{"formula": "Al2PTaO8", "sg": "Cmmm, no. 65", "xc": "PBEsol", "remark": "doubtful: two programs disagree under PBEsol; without LO-TO splitting", "highest phonon wavenumber at q = 0 (without LO–TO splitting) [1/cm]": 918}
{"formula": "NbRu2Al", "sg": "Fm-3m", "case": "-1.6% uniaxial strain along [001]", "xc": "r²SCAN", "remark": "without LO-TO splitting", "highest phonon wavenumber at q = 0 (without LO–TO splitting) [1/cm]": 321}
{"formula": "BaPdAs2", "sg": "Cmcm, no. 63", "case": "keeping the BaPdSb2 lattice", "xc": "r²SCAN", "remark": "without LO-TO splitting", "highest phonon wavenumber at q = 0 (without LO–TO splitting) [1/cm]": 159}
{"formula": "CsBaCO3F", "sg": "P-6m2", "xc": "r²SCAN", "remark": "without LO-TO splitting", "highest phonon wavenumber at q = 0 (without LO–TO splitting) [1/cm]": 1417}
{"formula": "Rb2InLaS4", "sg": "P2/m, no. 10", "xc": "PBEsol", "remark": "without LO-TO splitting", "highest phonon wavenumber at q = 0 (without LO–TO splitting) [1/cm]": 270}
{"formula": "La2Ru2Zn", "sg": "Immm, no. 71", "xc": "MACE-MPA-0 (machine-learned potential)", "remark": "without LO-TO splitting", "highest phonon wavenumber at q = 0 (without LO–TO splitting) [1/cm]": 199}
{"formula": "BiSAt", "sg": "P21/m", "xc": "PET-MAD-S 1.6+D3(BJ) (machine-learned potential)", "remark": "doubtful: it relaxed to a cell whose proportions differ from the given one's by over 8%; without LO-TO splitting", "highest phonon wavenumber at q = 0 (without LO–TO splitting) [1/cm]": 249}
{"formula": "La2Rh3Al", "sg": "R-3m, no. 166", "xc": "PBEsol", "remark": "without LO-TO splitting", "highest phonon wavenumber at q = 0 (without LO–TO splitting) [1/cm]": 343}
{"formula": "Mg5CdPt4Au2", "sg": "I4/mmm, no. 139", "xc": "PBEsol", "remark": "without LO-TO splitting", "highest phonon wavenumber at q = 0 (without LO–TO splitting) [1/cm]": 319}
{"formula": "Ta8Al", "sg": "I4/mmm, no. 139", "case": "+1% equibiaxial strain in (001)", "xc": "r²SCAN", "remark": "without LO-TO splitting", "highest phonon wavenumber at q = 0 (without LO–TO splitting) [1/cm]": 299}
{"formula": "Fr2KTl3Cl6", "sg": "Amm2, no. 38", "xc": "r²SCAN", "remark": "without LO-TO splitting", "highest phonon wavenumber at q = 0 (without LO–TO splitting) [1/cm]": 173}
{"formula": "Mn3Fe2", "sg": "P4/mmm, no. 123", "xc": "PET-OMat-S (machine-learned potential)", "remark": "without LO-TO splitting", "highest phonon wavenumber at q = 0 (without LO–TO splitting) [1/cm]": 274}
{"formula": "YTa2Rh3", "sg": "P4/mmm, no. 123", "xc": "PET-OMat-S (machine-learned potential)", "remark": "without LO-TO splitting", "highest phonon wavenumber at q = 0 (without LO–TO splitting) [1/cm]": 153}
{"formula": "kesterite CZGS", "case": "+2% equibiaxial strain in (100)", "xc": "PBEsol", "remark": "without LO-TO splitting", "highest phonon wavenumber at q = 0 (without LO–TO splitting) [1/cm]": 354}
{"formula": "NiAs-type aluminum arsenide", "sg": "P6_3/mmc, no. 194", "xc": "LDA", "remark": "without LO-TO splitting", "highest phonon wavenumber at q = 0 (without LO–TO splitting) [1/cm]": 395, "experimental value": "AlAs (zinc blende, F-43m): highest zone-centre phonon 363 cm⁻¹ (Raman)"}
{"formula": "Ga2O3", "sg": "Pbcn", "case": "+1% biaxial strain in the (010) plane", "xc": "MACE-MPA-0 (machine-learned potential)", "remark": "without LO-TO splitting", "highest phonon wavenumber at q = 0 (without LO–TO splitting) [1/cm]": 663, "experimental value": "unstrained Ga2O3 (beta (monoclinic), C2/m): highest zone-centre phonon 766.2 cm⁻¹ (single crystal, Raman spectroscopy)"}